How well do first-principles methods describe LiZnSb (F-43m)?

### Lattice constant a
| source | value | notes |
|---|---|---|
| r²SCAN | 6.343 Å | calculated |
| GGA-PBEsol | 6.304 Å | calculated |
| measured | 6.23 Å | powder |